GGA-PBE run on WS2, sheet, -2% biaxial strain in its plane (remark: without LO-TO splitting) finished: top zone-centre optical mode = 435 cm-1
revPBE run on Lu6ZnSnC2 in P4/mmm (remark: doubtful: it includes the strain energy of another functional's geometry) finished: E_f = -0.50 eV per atom
GGA-PBE run on ZnInAlO4 in Imma finished: calculated Eg (direct) = 2.001 eV
GGA-PBEsol run on TiV3O8 in P2/m, +1% biaxial strain in the (001) plane finished: net magnetic moment μ = 0.25 μB/atom
GGA-PBEsol run on NaAlI4 (sodium tetraiodoaluminate), two-dimensional crystal finished: ionization potential = 5.88 eV
r²SCAN run on Fe3CoPt3Ni5 in Pmmm finished: calculated electronic band gap = 0.00 eV
r2SCAN+rVV10 run on Sn3SSe2 in P-3m1 finished: near-Fermi-level density of states (DOS, window half-width ≈ 0.2 eV) = 0.383 states/eV per atom
LDA run on NaSH (sodium bisulfide) in P4/nmm finished: calculated electronic band gap = 2.96 eV
LDA run on CoAs in P63/mmc finished: near-Fermi-level density of states (DOS, window half-width ≈ 0.2 eV) = 0.600 states/eV per atom, mean Fermi velocity ⟨vF⟩ = 5.008 10⁵ m/s
GGA-PBE run on La3Y3TaNbS14 in P1 (remark: doubtful) finished: hole effective mass mh* harmonically averaged over directions = 1.669 m_e
GW (G0W0 from PBE) run on cubic rubidium cadmium trifluoride in Pm-3m finished: calculated Eg (direct) = 7.401 eV
revPBE+D3(BJ) run on Al3PAs2 in Imm2 finished: minimum optical phonon frequency ω_min at the Γ point (imaginary modes negative) = 93.77 cm-1
GGA-PBE run on ordered Sn0.125Si0.875C in R3m finished: E_f = -0.06 eV per atom
GW (G0W0 from LDA) run on oldhamite (calcium sulphide), +2% uniaxial strain along [001], other dimensions held finished: calculated electronic band gap = 4.31 eV [experiment: unstrained CaS (Fm-3m): band gap 4.4 eV]
GGA-PBE run on YScGaN3 in I4mm (remark: doubtful) finished: hole effective mass mh* harmonically averaged over directions = 0.336 m_e
mBJ run on LaScO3 (lanthanum scandate) in P-3m1 finished: hole effective mass mh* harmonically averaged over directions = 3.284 m_e
PBE+D3(BJ) run on Sb2Se3 (antimony(III) selenide) in Pnma, +1.5% biaxial strain in the (100) plane finished: maximum distance from Se to its first-shell neighbors = 2.809 Å, strain component in the direction normal to (100) = -1.281 %
LDA run on ScZrRu3Ni3 in P-4m2 finished: average volume per atom = 13.3 Å3/atom
GGA-PBE run on AgAlB4C4 in P2/m, +0.5% uniaxial strain along [001] finished: calculated Eg (direct) = 0.422 eV
GGA-PBE run on Hf2ZrTaSe8 in P2/m (remark: doubtful) finished: near-Fermi-level density of states (DOS, window half-width ≈ 0.4 eV) = 0.266 states/eV per atom
PBE+D3(BJ) run on 1T-HfS2 in P-3m1 finished: calculated electronic band gap = 0.86 eV [experiment: band gap 2.06 eV (20 K, transmittance and thermoreflectance)]
PBE+D3(BJ) run on P (phosphorus) in Cmce, at 2 GPa finished: lattice constant a = 3.332 Å, length of lattice vector b = 9.974 Å, density ρ = 3.120 g cm⁻³, average nearest-neighbor distance ⟨dNN⟩ = 2.224 Å [experiment: P (A17, Cmce): a = 3.31 Å (293 K, on the paper's own axes); P (A17, Cmce) at ambient pressure: density 2.69 g/cm³ (293 K)]
GW (G0W0 from PBE) run on ZrTiO4 in R-3m finished: calculated electronic band gap = 2.89 eV [experiment: ZrTiO4 (alloy, Pbcn): band gap 3.65 eV (diffuse reflectance at room temperature)]
GGA-PBEsol run on SrSe2 in I4/mcm, on the lattice of SrS2 finished: minimum optical phonon frequency ω_min at the Γ point (imaginary modes negative) = -45.37 cm-1
WC run on MnPt2Ni9 in P4/mmm finished: near-Fermi-level density of states (DOS, window half-width ≈ 0.4 eV) = 1.393 states/eV per atom, spin polarisation in the vicinity of the Fermi level = -36.63 %, maximum site-projected spin moment = 3.274 μB
r²SCAN run on zinc-blende gallium(III) nitride in F-43m finished: one-third of the trace of the high-frequency dielectric tensor = 5.498 [experiment: electronic permittivity 5.35 (zinc blende, single crystal, 300 K)]
GGA-PBEsol run on Sn2GeTe3 in P-3m1, -0.8% biaxial strain in the (10-10) plane finished: average volume per atom = 28.8 Å3/atom
GGA-PBEsol run on PbSiP2 in P3m1 (remark: doubtful: the gap is so narrow that the bands may be inverted) finished: hole effective mass mh* harmonically averaged over directions = 0.438 m_e
GGA-PBE run on ZrPtGe in F-43m finished: elastic stiffness constant C44 = 73.47 GPa, Poisson's ratio (Hill) = 0.318, polycrystalline longitudinal sound velocity = 4.742 km/s, S-wave velocity of the polycrystalline material = 2.448 km/s, ΘD (elastic) = 301.1 K
r²SCAN run on ordered Sn0.375Ge0.625 in P-43m (remark: doubtful: it includes the strain energy of another functional's geometry) finished: E_f = 0.04 eV per atom
GGA-PBEsol run on GeSi2 in C2/m, +3% biaxial strain in the (001) plane, other dimensions held finished: calculated Eg (direct) = 0.960 eV
GGA-PBE run on Ba2OTe in P3m1 (remark: doubtful) finished: hole effective mass mh* harmonically averaged over directions = 1.321 m_e